First-principles data

Compound; Space group; System; observed; Theory; Remark; Result
K3SmGa3B12S12I; #182; -; optical gap 2.35 eV (diffuse reflectance); r2SCAN-L; 4f levels left out; theoretical Eg (direct) 2.63 eV
rock-salt YS; Fm-3m; -; a = 5.466 Å; vdW-DF2; -; unit cell dimension a 5.659 angstrom
Ni2Si; Pnma; -; formation enthalpy -132 kJ/mol (anti-PbCl2 type, low-temperature form, 298 K); r2SCAN+rVV10; -; enthalpy of formation -0.54 eV per atom
dysprosium(III) sulfide; #62; -; -; r2SCANh; -; enthalpy of formation -2.44 eV per atom
B2 ZrRu; #221; -; formation enthalpy -150 kJ/mol (calorimetry); r2SCANh; -; enthalpy of formation -0.82 eV per atom
cadmium germanium phosphide chalcopyrite; -; based on the r2SCAN crystal structure; band gap 1.8 eV; GLLB-SC; -; theoretical band gap 1.58 eV
barium tantalum selenide Ba3Ta2Se9; #14; geometry optimized at the r²SCAN+rVV10 level; band gap 1.6 eV (monoclinic Ba3TM2Se9 type, powder, 298 K, UV-vis diffuse reflectance); G0W0@HSE06; -; theoretical Eg (direct) 2.39 eV
SnGeS3; P21/c; -; volume 24.47 Å³/atom (diffraction); optB86b-vdW; -; mean atomic volume 24.3 A^3/atom
hexagonal indium nitride; -; -; bulk modulus 125 GPa (wurtzite, X-ray diffraction); DFT-HSE06; -; K0 144 GPa
Lu2O3; Ia-3; -; volume 14.04 Å³/atom (diffraction); optB86b-vdW; -; mean atomic volume 14.0 A^3/atom
iridium(III) sulfide; #60; -; -; DFT-PBE; -; mean atomic volume 16.0 A^3/atom
C15 ScCo2; -; -; formation enthalpy -97.49 kJ/mol (powder, direct synthesis calorimetry); rVV10; -; enthalpy of formation -0.37 eV per atom
lanthanum copper oxytelluride; #129; -; -; PBE0; -; mean atomic volume 20.5 A^3/atom
Sn4As3; R-3m; -; a = 4.09, c = 36.06 Å (laitakarite type); rVV10; -; "unit cell dimension a 4.197 angstrom; lattice parameter c 37.338 angstrom"
trichromium silicide; #223; -; volume 11.81 Å³/atom (diffraction); vdW-DF2; -; mean atomic volume 12.0 A^3/atom
HoVO4; I41/amd; -; C11 246.4 GPa; r2SCAN+rVV10; -; "aggregate shear modulus 56.5 GPa; isotropic modulus of elasticity E 151 GPa; isotropic Poisson's ratio 0.336; elastic tensor component C11 282 GPa; elastic tensor component C12 56.0 GPa; elastic tensor component C13 94.3 GPa"